Computed values

compound	space group	system	method	remark	result	experimental value
Ruddlesden–Popper Cs2SnI4	-	-	r2SCAN+rVV10	-	volume 50.8 Å³ per atom	-
Ba3FeO5	Cm	-	r2SCAN+U	-	volume 18.0 Å³ per atom	-
Mn3SeS2	Immm	-	r2SCAN	-	spin polarisation of a current along its best direction 0.0 %; largest altermagnetic splitting 0.00 eV; mean altermagnetic splitting 0.000 eV	-
Mn2ZnAs2 (manganese zinc arsenide)	P4_2/nmc	-	HSE06	-	calculated least direct gap 1.55 eV	-
Zr2NBr2	R-3m	-	r2SCAN+rVV10	-	energy of formation -1.70 eV per atom	-
orthorhombic TlI	-	-	PBE	-	volume 42.5 Å³ per atom	volume 38.86 Å³/atom (diffraction)
Sc3MnCo2C3 (scandium manganese cobalt carbide)	Cccm	-	r2SCAN	-	volume 13.4 Å³ per atom	-
NaMnF3	Pnma	-	r2SCAN+U	-	bulk modulus 67 GPa	-
GdCu2	P6/mmm	-	PBE	-	energy of formation -0.24 eV per atom	-
FeThI4Br2	C2/m	-	r2SCAN+U	-	energy of formation -1.17 eV per atom	-
BaSiF6	R-3m	-	PBE	-	energy of formation -3.52 eV per atom	formation enthalpy -2894 kJ/mol (298 K)
Li-Fe-Al compound LiFe4Al8	I4/mmm	-	r2SCAN	-	energy of formation -0.23 eV per atom	-
Ra2TeF2	P-3m1	-	r2SCANh	-	volume 31.5 Å³ per atom	-
LiLaMgIrO6	R3	-	r2SCAN	the magnetic order is undecided	largest atomic moment 1.09 μB; magnetisation 0.00 T	-
RbBr2 (rubidium bromide)	I4/mmm	-	HSE06	-	calculated band gap 2.58 eV	-
Lu2NiCoO6	P21/c	-	r2SCAN+U	-	net moment 0.30 μB per atom	-
Ti5O7 (titanium oxide)	C2/m	-	r2SCAN	-	density 4.79 g/cm³; energy above competing phases 27 meV/atom; cohesive energy 6.69 eV/atom; states at Fermi level 0.43 per eV per atom	-
Mn4FeIr3H (manganese iron iridium hydride)	P4/mmm	-	r2SCAN	-	volume 12.1 Å³ per atom	-
Ti-Mo-Ir-Ga compound Ti2MoIr3Ga3	P6_3/mmc	treated as non-magnetic	PBE	-	bulk modulus 191 GPa	-
Y-Ni-Zn compound Y7Ni8Zn14	Fm-3m	-	r2SCAN	-	volume 16.6 Å³ per atom	-
Bi2UO6	P-3m1	-	r2SCAN+rVV10	-	bulk modulus 152 GPa	-
Ba2NiCoO6 (barium nickel cobalt oxide)	P-3m1	-	r2SCAN	-	volume 13.2 Å³ per atom	-
Lu2ZnHfO6 (lutetium zinc hafnium oxide)	Cmc2_1	-	r2SCANh	-	net moment 0.00 μB per atom	-
KCaFe4As4 (potassium calcium iron arsenide)	P4/mmm	-	r2SCAN	-	volume 20.0 Å³ per atom	-
Tl3NiF5 (thallium nickel fluoride)	Pmm2	-	r2SCAN+U	-	net moment 0.00 μB per atom	-
LiGdO2 (lithium gadolinium oxide)	P2_1/c	-	HSE06	-	net moment 0.00 μB per atom	-
Rb2SrBr2Cl2	I2_12_12_1	treated as non-magnetic	r2SCAN+rVV10	-	calculated least direct gap 5.04 eV	-
Ca2O (calcium oxide)	R-3m	-	r2SCAN	-	energy of formation -1.96 eV per atom	-
CrMnAs (chromium manganese arsenide)	P4/nmm	-	PBE	-	volume 13.8 Å³ per atom	-
TlMoO3 (thallium molybdenum oxide)	Fd-3m	-	r2SCAN	-	density 7.97 g/cm³; energy above competing phases 82 meV/atom; cohesive energy 4.97 eV/atom; states at Fermi level 0.54 per eV per atom	-
TaOsB	Pnma	-	PBE	-	energy of formation -0.43 eV per atom	-
Mn3Co2RhAs3 (manganese cobalt rhodium arsenide)	Amm2	-	r2SCAN	-	energy of formation -0.36 eV per atom	-